DFT results

BaO7Si2Zn2 [Cmcm], Ge replacing Si, substituted fraction x = 1/4 | r²SCAN | calculated widest gap near the Fermi level: 3.811 eV | calculated gap between filled and empty levels: 3.811 eV
InN8Sc5Y2 [R3m], neutral Sc vacancy (site 2 of 5), 48-atom supercell | DD-r2SCANH (remark: doubtful: the moment doesn't fit the electron count, so bands are partly filled on this k-mesh) | calculated widest gap near the Fermi level: 1.008 eV | calculated gap between filled and empty levels: 0.000 eV | net spin moment of the cell: 2.5 μB | largest spin moment on one atom: 0.461 μB
tetragonal LaO4V [I4_1/amd], Ga replacing vanadium, substituted fraction x = 1/6 | DD-RSH-CAM | calculated widest gap near the Fermi level: 2.934 eV | calculated gap between filled and empty levels: 0.000 eV | net spin moment of the cell: 2 μB | largest spin moment on one atom: 0.486 μB [experimental value: undoped LaO4V (monoclinic monazite, P21/c): band gap = 3.5 eV (powder)]
Ba6ZrO8 [I4/mmm], Sr substituting for Ba, 1 in 12 | GW (G0W0@HSE06) | calculated widest gap near the Fermi level: 4.219 eV | calculated gap between filled and empty levels: 4.219 eV
M-type LuO4Ta [C2/c], Cd replacing Lu, substituted fraction x = 1/4 | r²SCAN | calculated widest gap near the Fermi level: 4.367 eV | calculated gap between filled and empty levels: 0.000 eV
Ba3In2O6 [I4/mmm], Y replacing Ba (22-fold site), substituted fraction x = 1/9 | vdW-DF3-opt1 | calculated widest gap near the Fermi level: 0.722 eV | calculated gap between filled and empty levels: 0.000 eV [experimental value: undoped Ba3In2O6 (tetragonal, I4/mmm): band gap = 2.8 eV (powder)]
MoO3 [P1], neutral Mo vacancy (site 3 of 4), 32-atom supercell | DD-r2SCANH | calculated widest gap near the Fermi level: 2.840 eV | calculated gap between filled and empty levels: 2.840 eV | net spin moment of the cell: 4 μB | largest spin moment on one atom: 1.447 μB [experimental value: undoped MoO3 (α): band gap = 3.0 eV (approximate, reported values vary from 2.7 to 3.2 eV)]
Ba2LaO6Ru [P-1], F replacing O (site 3 of 3), substituted fraction x = 1/24 | HSE06 (remark: not the ground state; doubtful) | calculated widest gap near the Fermi level: 1.081 eV